Computed values

In experiments on undoped Mg3Pb3P2TeO14 (trigonal, P321), the band gap is 4.96 eV. Calculations on a Si_P center in Mg3Pb3P2TeO14 (P321, No. 150) (1 of 4 replaced) with DFT-PBEsol (remark: doubtful: the moment doesn't fit the electron count, so bands are partly filled on this k-mesh) yield a calculated widest gap near the Fermi level of 3.473 eV and a calculated gap between filled and empty levels of 0.000 eV.
Calculations on a Cl_Br center in Ba3InSe4Br (Fmmm, No. 69) (1 of 4 replaced) with DFT-HSE06 yield a calculated widest gap near the Fermi level of 3.225 eV and a calculated gap between filled and empty levels of 3.225 eV.
With GAM, we obtain for SrAlVO5 (C2/c, No. 15) a calculated widest gap near the Fermi level of 2.350 eV and a calculated gap between filled and empty levels of 2.350 eV.
With PBE0, we obtain for La substituting for Ba in BaV3O8 (P21/m) (1 in 4) (remark: doubtful) a calculated widest gap near the Fermi level of 1.993 eV.
Calculations on a Cl_F center (site 2 of 5) in Ag3HfF7 (Cm, No. 8) (x_Cl = 7.14%) with DD-r²SCANH yield a calculated widest gap near the Fermi level of 5.118 eV and a calculated gap between filled and empty levels of 5.118 eV.
With RS-DDH, we obtain for GeBi2Se4 (R-3m, No. 166) a calculated widest gap near the Fermi level of 0.681 eV and a calculated gap between filled and empty levels of 0.681 eV.
Calculations on a Be_Mg center in Li2MgCdBi2 (P-4m2, No. 115) (1 of 4 replaced) with HISS yield a calculated widest gap near the Fermi level of 0.586 eV and a calculated gap between filled and empty levels of 0.586 eV.
Experimentally, undoped Ni2Mo3O8 (polar hexagonal A2Mo3O8 (kamiokite type), P63mc) has a band gap of 1.7 eV (single crystal, optical transmittance). With DFT-HSE06, we obtain for an Au_Ni center (6-fold site) in Ni2Mo3O8 (P63mc, No. 186) (1 of 4 replaced) (remark: doubtful: the moment doesn't fit the electron count, so bands are partly filled on this k-mesh) a calculated widest gap near the Fermi level of 0.757 eV, a calculated gap between filled and empty levels of 0.000 eV, a net spin moment of the cell of 6.778 μB and a largest spin moment on one atom of 1.751 μB.
With DFT-HSE06, we obtain for a neutral Va_Al center (site 2 of 3) in In2Al5Sb7 (Imm2, No. 44) (28-atom supercell) a calculated widest gap near the Fermi level of 0.683 eV and a calculated gap between filled and empty levels of 0.000 eV.
Calculations on a Cl_O center (site 2 of 3) in NaLi2AsO4 (Pmn21, No. 31) (1 of 16 replaced) with DFT-HSE06 yield a calculated widest gap near the Fermi level of 2.667 eV, a calculated gap between filled and empty levels of 1.830 eV, a net spin moment of the cell of 1 μB and a largest spin moment on one atom of 0.159 μB.
With HISS, we obtain for a Cl_S center in a sheet of SrS2O6 (x_Cl = 12.5%) a calculated widest gap near the Fermi level of 3.444 eV, a calculated gap between filled and empty levels of 3.444 eV, a net spin moment of the cell of 1 μB and a largest spin moment on one atom of 0.147 μB.
With DFT-HSE06, we obtain for Ga2Al5P7 (Imm2) a calculated widest gap near the Fermi level of 2.199 eV and a calculated gap between filled and empty levels of 2.199 eV.
In the lab, undoped YNbO4 (monoclinic fergusonite, C2/c) shows a band gap of 4.56 eV (powder, 300 K, diffuse reflectance). With WC, we obtain for a Ge_O center (4-fold site) in M-YNbO4 (1 of 16 replaced) a calculated widest gap near the Fermi level of 1.805 eV and a calculated gap between filled and empty levels of 0.507 eV.
When undoped Bi2Te2S (R-3m) is measured, the band gap is 0.22 eV (polycrystal, from the Seebeck coefficient against temperature). With HSE06+D3(BJ), we obtain for an As_Bi center in tetradymite Bi2Te2S (1 of 14 replaced) a calculated widest gap near the Fermi level of 0.580 eV and a calculated gap between filled and empty levels of 0.580 eV.
Measurements on SrHfO3 (Pnma) find a band gap of 6.1 eV (film, spectroscopic ellipsometry). With DFT-HSE06, we obtain for an Y_Sr center in orthorhombic SrHfO3 (Pnma, No. 62) (1 of 8 replaced) a calculated widest gap near the Fermi level of 5.882 eV and a calculated gap between filled and empty levels of 0.000 eV.
Calculations on KNa2AsI6 (R3, No. 146) with DD-r²SCANH yield a calculated widest gap near the Fermi level of 4.192 eV and a calculated gap between filled and empty levels of 4.192 eV.
Measurements on YTaO4 (P2/c) find an optical gap of 5.1 eV (at an unstated temperature, from absorption and luminescence, on a powder). Calculations on a Bi_Ta center in M'-YTaO4 (P2/c, No. 13) (1 of 4 replaced) with DFT-HSE06 yield a calculated widest gap near the Fermi level of 4.066 eV and a calculated gap between filled and empty levels of 4.066 eV.
Calculations on ScGe2TaO8 (I-4, No. 82) with DFT-PBEsol yield a calculated widest gap near the Fermi level of 3.502 eV and a calculated gap between filled and empty levels of 3.502 eV.
Calculations on a F_O center (site 2 of 2) in trirutile Ta2VO6 (1 of 24 replaced) with r²SCAN+D3(BJ) (remark: not the ground state) yield a calculated widest gap near the Fermi level of 0.288 eV and a calculated gap between filled and empty levels of 0.288 eV.
Calculations on Sb substituting for V (site 3 of 3) in V3SnO8 (P1) (1 in 9) with HISS yield a calculated widest gap near the Fermi level of 3.416 eV, a calculated gap between filled and empty levels of 3.416 eV, a net spin moment of the cell of 9 μB and a largest spin moment on one atom of 1.565 μB.
In experiments on undoped Ta2O5 (phase not stated), the band gap is 3.9 eV. Calculations on an Al_Ta center in Ta2O5 (Pmmn, No. 59) (x_Al = 25%) with DFT-HSE06 yield a calculated widest gap near the Fermi level of 1.070 eV, a calculated gap between filled and empty levels of 0.000 eV, a net spin moment of the cell of 2 μB and a largest spin moment on one atom of 0.939 μB.
With DSH, we obtain for a Cd_Zn center (site 1 of 2) in MgZn4Te5 (I-4m2, No. 119) (1 of 12 replaced) a calculated widest gap near the Fermi level of 2.707 eV and a calculated gap between filled and empty levels of 2.707 eV.
Calculations on a neutral Va_Te center (site 1 of 3) in a sheet of WMoSeTe3 (36-atom supercell) with HISS yield a calculated widest gap near the Fermi level of 1.488 eV and a calculated gap between filled and empty levels of 1.488 eV.
Calculations on Ba3SrNb2O9 (P-3m1, No. 164) with HSEsol yield a calculated widest gap near the Fermi level of 4.562 eV and a calculated gap between filled and empty levels of 4.562 eV.
With DFT-r2SCAN, we obtain for Y3Sc4InN8 (Cm, No. 8) a calculated widest gap near the Fermi level of 0.873 eV and a calculated gap between filled and empty levels of 0.873 eV.
When undoped LiCu3TiTe4 (P-43m) is measured, the band gap is 1.34 eV (powder, diffuse reflectance). Calculations on a neutral Va_Te center in LiCu3TiTe4 (P-43m, No. 215) (36-atom supercell) with HSE12s yield a calculated widest gap near the Fermi level of 1.518 eV and a calculated gap between filled and empty levels of 1.518 eV.
With B3PW91, we obtain for a Ti_Nb center in Nb4Co5Sb5 (I-4, No. 82) (1 of 8 replaced) (remark: doubtful: the moment doesn't fit the electron count, so bands are partly filled on this k-mesh) a calculated widest gap near the Fermi level of 1.381 eV, a calculated gap between filled and empty levels of 0.000 eV, a net spin moment of the cell of 0.501 μB and a largest spin moment on one atom of 0.080 μB.
Calculations on a Cd_Ga center in Ga2Ti2O7 (P21/c, No. 14) (1 of 8 replaced) with DFT-HSE06 yield a calculated widest gap near the Fermi level of 2.592 eV, a calculated gap between filled and empty levels of 2.225 eV, a net spin moment of the cell of 1 μB and a largest spin moment on one atom of 0.752 μB.
With RS-DDH, we obtain for a neutral Be vacancy (site 1 of 2) in Be2Cd2Zn3S7 (Cm) (42-atom cell) (remark: doubtful: the moment doesn't fit the electron count, so bands are partly filled on this k-mesh) a calculated widest gap near the Fermi level of 2.631 eV, a calculated gap between filled and empty levels of 0.000 eV, a net spin moment of the cell of 0.999 μB and a largest spin moment on one atom of 0.309 μB.
With DFT-PBEsol, we obtain for a N_S center in KScS2 (R-3m, No. 166) (x_N = 3.12%) a calculated widest gap near the Fermi level of 1.664 eV and a calculated gap between filled and empty levels of 0.000 eV.
Calculations on LiTlZnSe2 (P3m1, No. 156) with LAK yield a calculated widest gap near the Fermi level of 1.393 eV and a calculated gap between filled and empty levels of 1.393 eV.
Calculations on an Ag_Zn center (next to 2 Se and 2 Te) in HgZnSeTe (P1, No. 1) (1 of 8 replaced) with DFT-HSE06 yield a calculated widest gap near the Fermi level of 0.639 eV and a calculated gap between filled and empty levels of 0.000 eV.